DFT results

Formula; Symmetry; System; experiment; Method; Remark; Result
In2GaAlP2As2; Pm; Pm order with 46% unlike pairs; -; PBE; -; volume 25.0 Å³ per atom
ordered Na0.5Li0.5NbO3; R3, no. 146; +1.5% shear strain between [0001] and [1-100]; -; HSE06@PBE; -; calculated band gap 5.08 eV
yttrium monoaluminate; R32, no. 155; +1% biaxial strain in the (0001) plane; unstrained YAlO3 (P63/mmc): volume = 12.34 Å³/atom (diffraction); MACE-MPA-0 (machine-learned potential); -; volume 11.8 Å³ per atom
ScAl3O6; P-3m1, no. 164; -3% biaxial strain in the (0001) plane, other dimensions held; -; PBE; -; calculated smallest direct gap 4.736 eV
Zr3Hg; Pm-3n; -; -; vdW-DF; -; density of states within about 0.2 eV of the Fermi level 0.697 states/eV per atom
ordered Hf0.5Ti0.5VSi2; Pm, no. 6; +4.5% shear strain between [100] and [010]; -; PBEsol; -; "density of states within about 0.2 eV of the Fermi level 0.645 states/eV per atom; energy relative to the unstrained cell 9.816 meV/atom; shear stress 4.893 GPa"
Ga5Al3Se8; P3m1; +2% biaxial strain in the (0001) plane, other dimensions held; -; PBEsol+D3(BJ); -; hole mass (harmonic mean over directions) 0.311 m_e
CuPt-type GaAs0.5Sb0.5; -; -; -; PBE; -; "density 5.184 g/cm³; mean distance to the nearest neighbour 2.544 Å; lattice constant a 4.238 Å; lattice constant c 20.77 Å; mean distance from the Ga site to its 4 nearest neighbours 2.597 Å"
MnFePtNi; P4mm; -; -; MACE-MPA-0 (machine-learned potential); -; formation energy -0.14 eV per atom
ordered HfSnS3.5Se0.5; Cm, no. 8; -; -; PBEsol; -; formation energy -0.94 eV per atom
InAlO3; R-3c, no. 167; on the lattice of YAlO3; -; r2SCAN; without LO-TO splitting; highest zone-center phonon 703 cm⁻¹
Ti3GeO8; P2, no. 3; -; -; revPBE; -; electron effective mass 1.60 electron masses